Simulation summary

When a sheet of epsilon-InSe [P-6m2] (3 layers) is calculated with PBE+D3(BJ), the mean nearest-neighbour distance is 2.656 angstrom, the geometric thickness (center to center of the outermost atoms) is 21.97 angstrom and the average spacing between neighboring layers is 8.302 angstrom.
When ordered CaAs₀.₅P₂.₅ [#8] is calculated with optB88-vdW, the average DOS within approximately ±0.4 eV of the Fermi level is 0.065 states/eV per atom and the ΔH_mix relative to CaAs₃ (C2/m) and CaP₃ (C2/m) is 21.80 meV per atom.
We ran r2SCAN on the L10 FeNi (110) surface [#123] (10.5 Å thick) (remark: doubtful: it includes the strain energy of another functional's geometry) and found that its surface formation energy is 2.58 J/m2.
We ran SevenNet-l3i5 (machine-learned potential) on the NiCo₂Ti₂Si₄ (112̄0) surface [#156] (3.7 Å thick) and found that its surface formation energy is 1.69 J/m2.
We ran PBE on the (001) surface of HfTiO4 [P2/c] (10.1 Å film) and found that its ionization potential (IP) is 5.99 eV.
We ran PBE on InGa3P2As2 [Fmm2] and found that its mean interatomic distance between gallium and its 4 nearest neighbouring atoms is 2.447 angstrom.
We ran WC on AuAgS [#63] and found that its theoretical minimum vertical band gap is 0.501 eV.
We ran HSE06@PBE on novgorodovaite (CaCH₂O₃Cl) and found that its theoretical width of the largest electronic gap close to E_F is 5.294 eV and its theoretical E_LUMO − E_HOMO is 5.294 eV.
As measured, bulk Ta2O5 (Amm2) has a band gap of 4.0 eV (powder, diffuse reflectance). When the (001) surface of B-Ta2O5 [C2/c] (8.0 Å film) is calculated with SCAN, the theoretical minimum vertical band gap is 3.421 eV.
We ran PBE on the Pd₂CoMn (110) surface [#47] (4.4 Å thick) and found that its mean nearest-neighbour distance is 2.550 angstrom, its height difference between the highest and lowest nuclei in the film is 2.320 angstrom and its shortest interatomic distance is 2.416 angstrom.
When a neutral W vacancy in MgW [Cmmm] (under -1.5% of biaxial strain in the (001) plane, 36-atom cell) is calculated with PBEsol, the avg. 1NN radial relaxation around the defect (+ outward, − inward) is -0.032 angstrom and the largest displacement of a host atom is 0.221 angstrom.
We ran HSEsol on the GeSi₅ (100) surface [#44] (hydrogen-terminated film, 7.8 Å thick) and found that its conduction band minimum below the vacuum level is 3.32 eV.
When the CoF₂ (100) surface [#136] (11.5 Å thick) is calculated with PBEsol, the ionization potential (IP) is 5.90 eV.
We ran PBEsol on Se_{As} in Ag₃As [#185] (1 of 6 replaced) and found that its energy of substitution is -0.01 eV.
We ran PBE on a neutral F vacancy in CaFCl [P63/mmc] (24-atom cell) and found that its avg. 1NN radial relaxation around the defect (+ outward, − inward) is 0.003 angstrom and its largest displacement of a host atom is 0.062 angstrom.
When the wolframite-type TaScO₄ (001) surface (5.1 Å thick) is calculated with PBEsol, the surface formation energy is 1.41 J/m2.
We ran PBEsol on TiZrHf₂N₄ [#10] and found that its a-axis length is 5.445 angstrom, its b-axis length is 3.153 angstrom and its c is 5.450 angstrom.
We ran PBE on the Nb₂TaN₃ (010) surface [#8] (8.8 Å thick) and found that its average DOS within approximately ±0.2 eV of the Fermi level is 0.519 states/eV per atom.
When CuAu-ordered In₀.₅Ga₀.₅P is calculated with PET-OMat-S (machine-learned potential), the atomic volume is 23.6 Å^3/atom.
We ran MACE-MPA-0 (machine-learned potential) on ordered Hf₀.₅Zr₀.₅Al₃ [#63] and found that its shear sound speed (polycrystalline) is 3.946 km/s and its elastic Debye temperature θ_D is 505.2 K.
Measurements on Bi (R-3m) find a smallest direct gap of 0.01 eV (semimetal, gap at L point, approximate). When rhombohedral Bi [R-3m] is calculated with PBEsol, the theoretical band-gap energy is 0.00 eV.
We ran RPBE on PbSiGe₂ [#8] and found that its E_form is 0.19 eV atom⁻¹.
When rock-salt ZnO [Fm-3m] is calculated with PBE, the Γ-point frequency of the computational cell's topmost phonon branch is 433.7 cm⁻¹.
We ran HSE06 on Ta_{Hf} (site 1 of 2) in ordered Hf₀.₇₅Zr₀.₂₅S₂ [#164] (1 of 9 replaced) (remark: doubtful) and found that its theoretical width of the largest electronic gap close to E_F is 1.081 eV, its total spin magnetic moment of the cell is 0.500 μB and its largest on-site spin moment is 0.182 μB.
When Sn₂TiS₃Se₃ [#146] is calculated with SevenNet-0+D3(BJ) (machine-learned potential) (remark: without LO-TO splitting), the highest-frequency Γ mode without LO–TO splitting is 289 cm⁻¹.
We ran HSEsol on the ordered Sc₀.₇₅Al₀.₂₅N (010) surface [#12] (6.2 Å thick) and found that its conduction band minimum below the vacuum level is 1.94 eV.
We ran PET-MAD-S 1.6 (machine-learned potential) on L12 AuPd₃ and found that its incompressibility is 157 GPa.
When the (11-20) surface of NiTeSe [P3m1] (5.6 Å film) is calculated with LDA, the surface formation energy is 0.86 J/m2.
We ran TPSS on neutral As_{P} in Al₃PAsSb [#156] (periodic cell with 24 atoms) and found that its theoretical width of the largest electronic gap close to E_F is 0.490 eV and its theoretical E_LUMO − E_HOMO is 0.490 eV.
We ran PBEsol on the Si₂CGe (112̄0) surface [#156] (6.8 Å thick) and found that its ionization potential (IP) is 4.62 eV.
We ran r2SCAN+D3(BJ) on CdLi₆Br₈ [#225] and found that its mean electronic dielectric constant ε_∞ is 3.412.
When the Hg₂K (110) surface [#74] (4.3 Å thick) is calculated with LDA, the vacuum work function is 3.04 eV.